First-principles data

PET-OMat-S (machine-learned potential) predicts that ScGe2SbTe5 [P3m1] (remark: doubtful: it includes the strain energy of another functional's geometry) has a ΔEf of -0.40 eV atom⁻¹.

PBEsol predicts that Sn4C3Ge [Amm2] has a ΔEf of 0.80 eV atom⁻¹.

PBEsol gives GeTiO2Te [I4mm] a ΔEf of -1.58 eV atom⁻¹.

MACE-MPA-0 (machine-learned potential) gives Lu2ScAlO6 [P4/mmm] a ΔEf of -3.16 eV atom⁻¹.

PBE gives Ti5NbC3N3 [P3m1] a ΔEf of -1.26 eV atom⁻¹.

r2SCAN predicts that Hf3ZrC3N [Pmmm] has a ΔEf of -1.42 eV atom⁻¹.

LDA predicts that Mg2AsBr [R3m] has a ΔEf of -0.81 eV atom⁻¹.

PBE predicts that Y2InN3 [C2/m] (remark: doubtful: it includes the strain energy of another functional's geometry) has a ΔEf of -1.04 eV atom⁻¹.

PET-OMat-S (machine-learned potential) gives Hg2Zn2SeSTe2 [P3m1] a ΔEf of -0.35 eV atom⁻¹.

MS2 gives Ni4SiGe3 [Pm] (remark: doubtful: it includes the strain energy of another functional's geometry) a ΔEf of -0.35 eV atom⁻¹.

PBEsol predicts that InAlBi2 [R-3m] has a ΔEf of 0.11 eV atom⁻¹.

rVV10 predicts that α-AgF2 has a ΔEf of -1.25 eV atom⁻¹. Experiment gives it a formation enthalpy of -360.1 kJ/mol (at 298 K, from a thermochemical table).

PBE predicts that TaNb3Co8 [R3m] has a ΔEf of -0.18 eV atom⁻¹.

LDA gives CoZn3O4 [Pm] (remark: doubtful: it includes the strain energy of another functional's geometry) a ΔEf of -1.48 eV atom⁻¹.

SevenNet-0 (machine-learned potential) gives Ge6STe5 [P1] a ΔEf of -0.13 eV atom⁻¹.

PET-OMAD-S (machine-learned potential) predicts that TaSiC2 [P3m1] has a ΔEf of -0.03 eV atom⁻¹.

AM05 predicts that Zn4ReGa [F-43m] has a ΔEf of 0.30 eV atom⁻¹.

LAK predicts that LaYSc2O6 [P4/mmm] (remark: doubtful: it includes the strain energy of another functional's geometry) has a ΔEf of -3.56 eV atom⁻¹.

r2SCAN gives Sr2CaTi2O7 [I4mm] (remark: doubtful: it includes the strain energy of another functional's geometry) a ΔEf of -3.43 eV atom⁻¹.

r2SCAN predicts that KCrAs2O7 [C2] (remark: doubtful: it includes the strain energy of another functional's geometry) has a ΔEf of -1.70 eV atom⁻¹.

r2SCAN gives In3GaTe4 [I422] a ΔEf of -0.32 eV atom⁻¹.

r2SCAN predicts that TaS [P63/mmc] has a ΔEf of -0.78 eV atom⁻¹.

MACE-MPA-0 (machine-learned potential) gives InGaPSb [R3m] a ΔEf of -0.10 eV atom⁻¹.

PBEsol predicts that GaAl5N3P3 [P3m1] has a ΔEf of -0.68 eV atom⁻¹.

r2SCAN+D3(BJ) gives Bi5Sb3Se12 [Pm] a ΔEf of -0.37 eV atom⁻¹.

PET-OMat-S (machine-learned potential) predicts that NiRh2Al5 [Pmm2] has a ΔEf of -0.59 eV atom⁻¹.

SCAN gives RuNi2Ge [Fm-3m] a ΔEf of 0.10 eV atom⁻¹.

WC predicts that Sn5C3Ge2 [P3m1] has a ΔEf of 0.68 eV atom⁻¹.

r2SCAN+D3(BJ) gives Ga5PSb4 [I-4] (remark: doubtful: it includes the strain energy of another functional's geometry) a ΔEf of -0.26 eV atom⁻¹.

PBEsol predicts that YIn3N4 [Cmmm] (remark: doubtful: it includes the strain energy of another functional's geometry) has a ΔEf of -0.38 eV atom⁻¹.

PBEsol predicts that GaAsS2Se2 [Pm] (remark: doubtful: it includes the strain energy of another functional's geometry) has a ΔEf of -0.14 eV atom⁻¹.

PBE gives RuCo2NiSi8 [R3m] a ΔEf of -0.39 eV atom⁻¹.